Simulation summary

* La3Ir3Ga2 (Cmcm): PET-OMat-S (machine-learned potential) (remark: without LO-TO splitting) highest Γ-point phonon frequency 187 cm⁻¹
* MgCd3S4 (P3m1), Cu incorporated on the Mg sublattice (Cu_Mg), 1 in 4: DFT (PBEsol) (remark: doubtful: the moment doesn't fit the electron count, so bands are partly filled on this k-mesh) total magnetic moment per cell 0.796 μB, max. atomic spin moment ms 0.282 μB
* Mg2Cd3HgS6 (Cm), neutral vacant S site (Va_S) (next to 3 Cd and 1 Mg), 36-atom cell, from the pure elements: N12 (remark: doubtful: it includes the strain energy of another functional's geometry) ΔEf 2.78 eV
* CaAg2GeS4 (1 0 0) surface (I222), 16.9 Å film: DFT (r2SCAN) IP 5.38 eV
* Hg3Se2Te (Pmm2), neutral vacant Se site (Va_Se) (site 1 of 3), 24-atom cell, from the pure elements: rev-vdW-DF2 (remark: doubtful: it includes the strain energy of another functional's geometry) ΔEf 1.41 eV
* TiGeO4 (P21212), neutral vacant O site (Va_O) (next to 1 Ge and 2 Ti), 24-atom cell: hybrid DFT (HSE06) calculated largest energy gap near the Fermi level 2.587 eV, calculated electronic gap between occupied and empty levels 2.587 eV
* YB2C2 (I4/mcm), Sr substituting for Y, 1 in 8: DFT (PBEsol) mean density of states in a window of roughly ±0.4 eV centred on EF 0.165 states/eV per atom
* BaSn2Te3 (C2/c), (010) surface, 9.9 Å film: hybrid DFT (HSE06) IP 4.42 eV
* RuNi2Cu (P-6m2): DFT (LDA) mean density of states in a window of roughly ±0.2 eV centred on EF 1.035 states/eV per atom, average band velocity magnitude at EF 3.289 10⁵ m/s
* MoWS2Se2 (P2/m): HSE06+D3 median energy of optical excitations 5.184 eV, mixing energy relative to WSSe and MoSSe in the Pnnm structure -3.004 meV/atom
* CdZr3 (Fmmm): DFT (PBEsol) mean density of states in a window of roughly ±0.4 eV centred on EF 0.936 states/eV per atom, Voigt–Reuss–Hill shear modulus 46.31 GPa, isotropic Young's modulus in the Voigt–Reuss–Hill (VRH) scheme 120.7 GPa, Poisson's ratio from the Hill-averaged bulk and shear moduli 0.303, speed of sound (longitudinal, polycrystalline) 4.654 km/s, vt (polycrystal) 2.473 km/s
* ScTiCu4GaAl (P4/mmm): EV93 mean density of states in a window of roughly ±0.4 eV centred on EF 0.320 states/eV per atom
* Sr2MgAu (P4/mmm): DFT (r2SCAN) mean density of states in a window of roughly ±0.2 eV centred on EF 0.754 states/eV per atom
* Sc2Ru3Al (Cmmm), (010) surface, 19.7 Å film: DFT (PBEsol) mean density of states in a window of roughly ±0.2 eV centred on EF 0.959 states/eV per atom
* La2Pd3InSi4 (P-4m2), Ag incorporated on the Pd sublattice (Ag_Pd) (5-fold site), 1 in 12: PET-OMat-S (machine-learned potential) substitution energy E_sub 1.69 eV
* HfV2SnS8 (Pm), sheet, 1 layer: HSE06+D3(BJ) (remark: doubtful) electron affinity χ 6.28 eV
* GaAl3PAs3 (P3m1): DFT (PBEsol) calculated largest energy gap near the Fermi level 1.248 eV, calculated electronic gap between occupied and empty levels 1.248 eV
* SrIr2Si2 (1 0 0) surface (I4/mmm), 16.4 Å film: hybrid DFT (HSE06) work function 4.15 eV
* Nb4N5 (1 1 0) surface (I4/m), 14.5 Å film: DFT (r2SCAN) average nearest-neighbor distance 2.067 Å, z_max − z_min of the slab's atomic positions 14.01 Å, minimum nearest-neighbour distance 1.983 Å
* Lu6Al2N (Fm-3m): PET-OMAD-S (machine-learned potential) volume 21.7 Å^3/atom
* TiHfCN (Pmm2), neutral Hf-on-Ti antisite (next to 4 C and 2 N), 32-atom cell: DFT (PBEsol) mean density of states in a window of roughly ±0.4 eV centred on EF 0.271 states/eV per atom
* Ba2ZnO3 (C2/c): hybrid DFT (HSE06) unit-cell parameter a 5.892 Å, b 11.37 Å, c lattice constant 12.53 Å, β (conventional cell) 93.28 deg; vs experiment: a = 5.833, b = 11.376, c = 12.585 Å (cell quoted from Z. Anorg. Allg. Chem. 612, on the paper's own axes)
* TaMoS3Se (P-3m1), neutral Mo vacancy, 36-atom cell, from the pure elements: DFT (r2SCAN) (remark: doubtful: it includes the strain energy of another functional's geometry) ΔEf 5.95 eV
* RbSr2TaO5 (0 1 0) surface (Immm), 12.5 Å film: hybrid DFT (HSE06) calculated minimum direct band gap 3.090 eV